TaPt (P4/mmm), (101) surface, 9.2 Å film; r2SCAN+SOC; theoretical band gap: 0.00 eV [observed: bulk TaPt (phase not stated): band gap 0 eV (a metal, no gap)]
Ge2Te3 (R-3m), (11-20) surface, 8.1 Å film; mBEEF; theoretical band gap: 0.00 eV
cubic GaCuLaCa(110) (F-43m), 7.7-Å-thick slab; HSE12s; theoretical band gap: 0.00 eV
hexagonal MoTe2 (P-6m2), sheet, 2 ML; HSE06; theoretical band gap: 1.45 eV [observed: MoTe2 (2H, P63/mmc): optical gap 0.96 eV (few layers, film, 3 layers, 8 K, FTIR transmittance)]
A15 Cr3Ge; OFR2; theoretical band gap: 0.00 eV [observed: band gap 0 eV (A15, a metal, no gap)]
orthorhombic HgCd2Te3(100) (Pmn21), 6.9-Å-thick slab; HISS; theoretical band gap: 2.18 eV
In2Sc3Mg, (110) film, approximately 8 Å thick, with Tl on the outermost In sites; HSEsol; theoretical band gap: 0.00 eV
Al2PtCa, (11-20) film, ~9 Å thick, indexed on the ordered crystal's axes, outermost Al replaced by Mg; HISS; theoretical band gap: 0.00 eV